How well do first-principles methods describe Na2Cd3(P2O7)2 (P-1)?

Volume. Experiment gives 12.42 Å³/atom (diffraction). Calculations give 12.29 Å³/atom with r2SCAN.